Simulation summary

With DFT (PBEsol), we obtain for FeRuCo8Cu6 (Fmmm) an energy of formation of 0.18 eV per atom.
Experimentally, SiO2 (P3221) has a volume of 12.56 Å³/atom (diffraction). With revTPSS, we obtain for silicon dioxide (R32) a volume of 16.3 Å³ per atom.
Calculations on the (110) surface of Ca5Mg4Y (P4/mmm) (5.5 Å film) with DFT-LDA yield a work function of 1.87 eV.
With DFT (PBEsol), we obtain for the (010) surface of MnFeS3 (P21/m) (8.1 Å film) (remark: doubtful) a net moment of 0.31 μB per atom.
Calculations on the point defect Al_Mg (site 1 of 3) in Ga₂Mg₃O₈Sn (Cm) (1 in 6) with r2SCAN+D3(BJ) yield a substitution energy of -0.04 eV.
With HSE06 hybrid DFT, we obtain for P₂PdW (P6₃/mmc) a calculated band gap of 0.00 eV.
Calculations on the point defect Sc_Ni in In₃Ni₂ (P3̄m1) (16.7% Sc) with WC yield a density of states within about 0.4 eV of the Fermi level of 0.458 states/eV per atom.
With MS-B86bl, we obtain for Zn substituting for In in Sc4InC2S (P-6m2) (1 in 4) (remark: doubtful: it includes the strain energy of another functional's geometry) a substitution energy of 1.03 eV.